Simulation summary

| Compound | Space group | System | Method | Remark | Result | experiment |
|---|---|---|---|---|---|---|
| molybdenum digermanide | P6_222 | - | HSE06 | - | shear modulus (Hill average) 128.1 GPa; Young's modulus (Hill average) 313.6 GPa; elastic constant C11 346.6 GPa; elastic constant C12 72.05 GPa; elastic constant C13 120.6 GPa; elastic constant C33 396.6 GPa | - |
| TFE | P2_1/c | at 6 GPa | HSE06+D3 | - | computed smallest direct gap 6.990 eV | - |
| MgVO3 | Cmcm | +2.4% biaxial strain in the (100) plane | PBEsol | - | volume 14 Å³ per atom | unstrained MgVO3 (Cmmm): volume 13.88 Å³/atom (diffraction) |
| TaRu2Al5 | I4/mmm | - | r2SCAN+rVV10 | - | density of states within about 0.2 eV of the Fermi level 0.597 states/eV per atom | - |
| LiVPtHg | F-43m | - | PBEsol+DMFT | - | largest lasting moment of a d shell in the paramagnet 0.836 μB; largest instantaneous moment of a d shell 2.380 μB | - |
| TiMoNiRu5 | Pmm2 | on the lattice of TiMoNiAl5 | PBEsol | - | reflectance at 589 nm 69.73 %; refractive index at 589 nm 3.805; extinction coefficient at 589 nm 5.216; refractive index at 193 nm 0.690; extinction coefficient at 193 nm 2.427 | - |
| Zr2V2SiGe | I4mm | - | HSE06 | doubtful: it includes the strain energy of another functional's geometry | formation energy -0.8 eV per atom | - |
| CrTiTaC3 | Imm2 | - | r²SCAN | - | density of states within about 0.2 eV of the Fermi level 0.286 states/eV per atom; spin polarisation near the Fermi level 36.82 %; largest spin moment on one atom 2.451 μB | - |
| Zr2IrCo | R-3m | on the lattice of Ti2IrCo | HSE12s | - | computed band gap 0.0 eV | - |
| Ca2Al2S2Se3 | P-3m1 | - | HSE06+D3(BJ) | doubtful: it includes the strain energy of another functional's geometry | formation energy -1.6 eV per atom | - |
| CaTlInPbCl6 | R3 | - | PBEsol | doubtful | hole mass (harmonic mean over directions) 5.254 m_e | - |
| Sr2SiS4 | P21/m | - | HSE06 | doubtful | hole mass (harmonic mean over directions) 0.914 m_e | - |
| AlBN2 | Pmm2 | at 2 GPa | HSE06 | - | computed smallest direct gap 4.302 eV | - |
| TiMnAs | P-62m | spins up-up-down | r²SCAN | doubtful | energy relative to the parallel start -24.88 meV per Mn atom | - |
| YAlO2S | P4mm | -1.2% biaxial strain in the (001) plane | PBE0 | - | computed smallest direct gap 5.451 eV; median energy of the optical transitions 10.06 eV | - |
| V11Co | Immm | - | PET-OMat-S (machine-learned potential) | without LO-TO splitting | highest zone-center phonon frequency 284 cm⁻¹ | - |